compound  symmetry  system  measured  functional  remark  result
CuAu-ordered GaAlN₂  -  12 GPa  -  DFT-PBEsol  without LO-TO splitting  top zone-centre optical mode 734 cm^-1
alpha-CaF₂  -  +1.5% [110] uniaxial strain  unstrained CaF2 (Fm-3m): thermal conductivity 10.1 W/(m K) (300 K)  DFT-PBEsol  -  lowest zone-centre optic mode frequency (negative when imaginary) 233.8 cm^-1; orientation-averaged phonon thermal conductivity at 300 K 7.950 W m-1 K-1; lattice thermal conductivity (κ_xx + κ_yy + κ_zz)/3 at 300 K with one isotope per element 7.982 W m-1 K-1
WC-type MoP  -  -  -  PBEsol+DMFT  -  largest screened d-shell local moment in the paramagnetic phase 0.056 Bohr magnetons; maximum short-time (τ = 0) d-shell moment 1.716 Bohr magnetons; mass enhancement factor 1.089
Mo2Pt3Ag3  Amm2  -  -  hybrid DFT (HSE06)  -  density of states within about 0.2 eV of the Fermi energy 0.537 states/eV per atom
Rb₂InBiBr₅Cl  No. 1  -  -  hybrid DFT (HSE06)  -  calculated bandgap energy 2.36 eV
TlSnCl₃  No. 148  -  -  r²SCAN+rVV10  -  m_e* 0.85 mₑ
SrPd₂SiAs  No. 107  -  -  DFT (LDA)  -  density of states within about 0.2 eV of the Fermi energy 0.467 states/eV per atom
Pb₃CdSeTe₃  No. 38  -  -  hybrid DFT (HSE06)  -  calculated bandgap energy 1.08 eV
NbMo₃  No. 225  -  -  MS0  -  density of states within about 0.2 eV of the Fermi energy 0.529 states/eV per atom; mean Fermi velocity ⟨v_F⟩ 7.004 10⁵ m/s
Hf₂TaNbC₄  No. 65  -  -  DFT-PBEsol  without LO-TO splitting  top zone-centre optical mode 728 cm^-1
MgCd₃S₄  No. 215  -  -  hybrid DFT (HSE06)  -  calculated direct gap E_g,dir 2.645 eV
La3Y2Si2O12  C2/m  -  -  hybrid DFT (HSE06)  -  ΔE_f -3.20 eV/atom
Ba₄SSe₃  No. 166  -  -  r²SCAN50+SOC  -  calculated bandgap energy 5.00 eV
CrAg₃Se₄  No. 215  -  -  BLYP  -  magnetic moment 0.15 Bohr magnetons per atom
Hf2PdIn  P4/mmm  -  -  DFT-PBEsol  -  incompressibility 127 GPa
Cd3Hg2SSe4  R3m  -  -  Stillinger-Weber (force field)  -  lowest zone-centre optic mode frequency (negative when imaginary) 33.76 cm^-1
In2AlAs2Sb  Cm  -  -  PBEsol0  -  calculated bandgap energy 1.30 eV
Mg5Ag  R32  on the lattice of Mg5In  -  DFT-PBEsol  -  phonon resistivity ρ_ph perpendicular to c at T = 300 K 7.837 micro-ohm cm; c-axis electron-phonon resistivity at 300 K 6.066 micro-ohm cm; electron-phonon coupling constant λ 0.299; electronic mean free path ℓ at 300 K 18.48 nm
Sr₃Ag₂Sn₂P₄  No. 164  -  -  DFT-PBEsol  -  mass density 5.347 g/cm3; mean NN distance 2.791 Å; a 4.589 Å; length of lattice vector c 14.31 Å; average of the 4 shortest interatomic distances from the Sn site 2.654 Å
GaS  No. 166  -  -  r²SCAN+D3(BJ)  -  lowest zone-centre optic mode frequency (negative when imaginary) 75.91 cm^-1
TaRu₄CN₄  No. 156  cell parameters taken from TaMo₄CN₄  -  hybrid DFT (HSE06)  -  density of states within about 0.2 eV of the Fermi energy 0.540 states/eV per atom
RbGaIn₂Cl₆  No. 146  -  -  DFT-PBEsol  -  calculated bandgap energy 2.65 eV
TiSi₄C₅  No. 44  -  -  DFT (LDA)  doubtful  hole effective mass m_h* harmonically averaged over directions 0.936 mₑ
Li2ScGaSe4  I-4  -  -  vdW-DF3-opt1  -  cell volume per atom 24.5 Å³/atom
Mo3Ag  Immm  -  -  DFT-PBEsol  -  lowest zone-centre optic mode frequency (negative when imaginary) 116.4 cm^-1; electron-phonon coupling constant λ 0.851; electronic mean free path ℓ at 300 K 2.913 nm
Ag₆Au₂TeSe₃  No. 146  -  -  PET-OMat-S (machine-learned potential)  -  ΔE_f -0.07 eV/atom
InGaAl₄Te₆  No. 8  -  -  r²SCAN+D3(BJ)  -  ΔE_f -0.43 eV/atom
Al₅PAs₂Sb₂  No. 160  -  -  DFT (r2SCAN)  -  ΔE_f -0.45 eV/atom
InAl₂P₃  No. 44  4 GPa  -  DD-RSH-CAM  -  calculated direct gap E_g,dir 2.322 eV
Pb₃STeSe  No. 63  -  -  DFT-PBEsol  doubtful: the cell and its end members may not have kept one structure  formation energy referenced to the I4/mmm phases of Pb₃SSe₂ and Pb₃STe₂ 15.06 meV per atom
TlSbS₃  No. 36  -  -  rVV10  -  cell volume per atom 25.3 Å³/atom
Sc₂AgIn  No. 225  -  -  hybrid DFT (HSE06)  -  calculated bandgap energy 0.00 eV